DFT results

| formula | space group | case | theory | remark | result | lab value |
|---|---|---|---|---|---|---|
| PbMgSeTe | P3m1 | - | WC | - | calculated band gap 0.94 eV | - |
| Ru7Rh | Amm2 | +2.4% shear strain between [001] and [100] | GGA-PBEsol | - | average DOS within approximately ±0.2 eV of the Fermi level 0.828 states/eV per atom; elastic strain energy 4.677 meV per atom; shearing stress (τ) 4.742 GPa | - |
| Ga3AlAs2Bi2 | Cm | in the unit cell of Ga3AlAs2Sb2 | r²SCAN | - | lowest zone-centre optic mode frequency (negative when imaginary) 33.26 cm-1 | - |
| α-Ge3N4 | - | - | GGA-PBEsol | - | lowest zone-centre optic mode frequency (negative when imaginary) 111.4 cm-1; direction-averaged optical dielectric constant 5.193; polarization-averaged long-wavelength refractive index 2.279; birefringence Δn (ne − no) -0.011 | Ge3N4 (Fd-3m): refractive index = 2.4 (Brillouin scattering combined with laser ultrasonics) |
| PbZnTe2 | P-4m2 | in the unit cell of CdZnTe2 | GGA-PBEsol | - | average nearest-neighbour interatomic distance 2.625 Å; mean distance d_avg of the 4 nearest atoms from the Pb site 2.933 Å | - |
| CrOsO6 | P4/mbm | +0.5% (001) biaxial strain | PET-OMat-S (machine-learned potential) | - | elastic strain energy 0.254 meV per atom; average in-plane stress (tensile positive) 1.017 GPa | - |
| BaCaZr2O6 | Imm2 | - | HSE06@PBE | - | calculated Eg (direct) 5.649 eV | - |
| HfZr2TaN4 | P3m1 | -1.5% (0001) biaxial strain | DFT-LDA | - | calculated band gap 0.00 eV | - |
| Ta2Si | P-3m1 | - | GGA-PBEsol | - | average DOS within approximately ±0.2 eV of the Fermi level 0.421 states/eV per atom; average band velocity magnitude at EF 4.798 10⁵ m/s; directionally averaged bare plasma frequency 4.525 eV; ab-plane unscreened plasma frequency 4.779 eV; Drude ħω_p (c-axis component) 3.968 eV; ⟨ρλ⟩ (orientational average) 14.74 10⁻¹⁶ Ω m² | - |
| ordered Ge0.5Si0.5O2 | F-43m | - | GGA-PBE | doubtful: it includes the strain energy of another functional's geometry | formation enthalpy -2.09 eV atom⁻¹ | - |
| TiCoSi | Pnma | -3% uniaxial deformation along [010] | optB88-vdW | doubtful: the average over energy may be far from the value at the Fermi level itself, and can even change the other way | average DOS within approximately ±0.4 eV of the Fermi level 0.815 states/eV per atom | - |
| YScSi2O7 | C2/c | C2 configuration, 33% heteroatomic pairs | GGA-PBEsol | doubtful: it includes the strain energy of another functional's geometry | formation enthalpy -3.28 eV atom⁻¹ | - |
| Ge3C2 | Imm2 | at 8 GPa | DFT-LDA | - | calculated band gap 0.00 eV | - |
| CdNi3Zn4O8 | P3m1 | - | PBE+U | - | maximum spin magnetic moment on a single atom 1.790 μB | - |
| Mo2CuNiAl8 | P4/mmm | -3.6% (100) biaxial strain | WC | - | average DOS within approximately ±0.4 eV of the Fermi level 0.212 states/eV per atom | - |
| Hf3Ru3BiAsP | P-6 | at 2.5 GPa | GGA-PBEsol | - | (V − V0)/V0 -1.298 % | - |
| fluorite-type CoSi2 | Fm-3m | - | r²SCAN | - | mean atomic volume 12.6 A^3/atom | volume = 12.87 Å³/atom (diffraction) |
| WMo2Al | Ama2 | +2.4% uniaxial deformation along [001] | r²SCAN | - | distance from Al to its farthest first-shell neighbor 2.834 Å; average lateral strain -0.657 % | - |
| ordered W0.5Mo0.5N | Imm2 | +2.4% uniaxial deformation along [010] | PW91 | - | average DOS within approximately ±0.4 eV of the Fermi level 0.567 states/eV per atom | - |
| Ag3Cu4Al5 | Cmm2 | at 10 GPa | GGA-PBEsol | - | unit-cell parameter a 4.708 Å; unit cell dimension b 8.242 Å; unit-cell parameter c 8.523 Å; theoretical density 7.157 g cm⁻³; average nearest-neighbour interatomic distance 2.465 Å; minimum first-shell coordination distance d_min of Al 2.423 Å | - |
| BaSrRuO4 | I4mm | +1% (001) biaxial strain | PET-MAD-S 1.6 (machine-learned potential) | - | mean atomic volume 14.5 A^3/atom | - |
| Ga4PAsSb2 | Cm | - | MACE-MPA-0 (machine-learned potential) | - | mean atomic volume 25.7 A^3/atom | - |
| AgMoP2Se6 | C2 | - | GGA-PBEsol | - | maximum spin magnetic moment on a single atom 2.059 μB | - |
| Cu6AlBi | Pmm2 | - | r²SCAN | - | formation enthalpy 0.05 eV atom⁻¹ | - |